{"formula": "yttrium disulfide", "sg": "P21/c, no. 14", "case": "(001) surface, 3.9 Å thick layer", "xc": "DFT-PBEsol", "calculated Eg^dir [eV]": 2.532}
{"formula": "MgZrN2", "sg": "Pnma", "xc": "hybrid DFT (HSE06)", "calculated Eg^dir [eV]": 2.509}
{"formula": "ordered In0.5Al0.5Cl3", "sg": "C2, no. 5", "case": "atomically thin sheet, 3-layer stack", "xc": "HISS", "calculated Eg^dir [eV]": 6.119}
{"formula": "Ra2PdO3", "sg": "Immm, no. 71", "xc": "HSE12s", "calculated Eg^dir [eV]": 2.519}
{"formula": "AlGeTe3", "sg": "P-31m", "case": "sheet, 2 layers", "xc": "r2SCAN-L", "calculated Eg^dir [eV]": 1.506}
{"formula": "Cd3Zn2S5", "sg": "C2", "xc": "HISS", "calculated Eg^dir [eV]": 2.941}
{"formula": "PbZnO2", "sg": "P4mm, no. 99", "xc": "HSE06@PBE", "calculated Eg^dir [eV]": 1.970}
{"formula": "Cu2ZnCl4", "sg": "I-42m", "case": "(101) surface, 14.2 Å film", "xc": "hybrid DFT (HSE06)", "calculated Eg^dir [eV]": 3.381}
{"formula": "ordered GeS0.5Se0.5", "sg": "Pmc21, no. 26", "case": "atomically thin sheet, 1L", "experimental value": "bulk GeS0.5Se0.5 (alloy, Pnma): smallest direct gap 1.38 eV (polarised absorption and photoreflectance)", "xc": "PBE0@PBE", "calculated Eg^dir [eV]": 2.405}
{"formula": "BaV2F12", "sg": "P1, no. 1", "case": "atomically thin sheet, 2-layer stack", "xc": "vdW-DF", "calculated Eg^dir [eV]": 3.168}
{"formula": "ScInSe2", "sg": "R-3m, no. 166", "case": "(11-20) surface, 9.6 Å thick layer", "xc": "DFT-PBEsol", "calculated Eg^dir [eV]": 0.352}
{"formula": "Ca2AlTaO6", "sg": "P21/c", "case": "(010) surface, 8.1 Å film", "xc": "rev-vdW-DF2", "calculated Eg^dir [eV]": 3.196}
{"formula": "CuIrS2", "sg": "C2/m, no. 12", "case": "(001) surface, 12.2 Å thick layer", "xc": "hybrid DFT (HSE06)", "calculated Eg^dir [eV]": 1.618}
{"formula": "GeRhTe3", "sg": "R-3", "case": "sheet, 2 layers", "xc": "HSE06+D3", "calculated Eg^dir [eV]": 1.490}
{"formula": "BaAg2SiSe2Te2", "sg": "C2, no. 5", "case": "(100) surface, 11.0 Å thick layer", "xc": "HISS", "remark": "doubtful: the cells may differ in a second way, such as a distortion that only some of them made, so their differences needn't come from the stated change", "calculated Eg^dir [eV]": 2.289}
{"formula": "wurtzite-derived cadmium germanium nitride", "case": "(010) surface, 13.7 Å thick layer", "xc": "TASK", "calculated Eg^dir [eV]": 2.044}
{"formula": "ordered AuBr0.5I0.5", "sg": "P42cm, no. 101", "case": "atomically thin sheet, 1L", "xc": "HSE06+D3(BJ)", "calculated Eg^dir [eV]": 2.968}
{"formula": "Mg2CdZnO4", "sg": "I-42m, no. 121", "case": "(100) surface, 11.8 Å thick layer", "xc": "vdW-DF2", "remark": "doubtful: the gap is so narrow that the bands may be crossed or inverted", "calculated Eg^dir [eV]": 0.230}
{"formula": "Rb2NaLaF6", "sg": "I4/m, no. 87", "case": "(100) surface, 12.7 Å thick layer", "xc": "hybrid DFT (HSE06)", "calculated Eg^dir [eV]": 6.566}
{"formula": "Cs2RbAsF6", "sg": "Fm-3m, no. 225", "case": "(110) surface, 6.6 Å thick layer", "xc": "r2SCAN+rVV10", "calculated Eg^dir [eV]": 4.680}
{"formula": "half-Heusler VRuSb", "case": "(110) surface, 12.7 Å thick layer", "xc": "HISS", "calculated Eg^dir [eV]": 1.134}
{"formula": "ordered Ba2Si0.5Ge0.5", "sg": "R-3m, no. 166", "case": "(11-20) surface, 11.1 Å thick layer", "xc": "GW (G0W0 from r2SCAN)", "calculated Eg^dir [eV]": 0.500}
{"formula": "tin sesquiselenide", "sg": "Pnma, no. 62", "case": "(001) surface, 21.4 Å thick layer", "xc": "MS1", "calculated Eg^dir [eV]": 0.657}
{"formula": "YBiO2I2", "sg": "P4mm, no. 99", "xc": "HSE06+D3", "calculated Eg^dir [eV]": 3.194}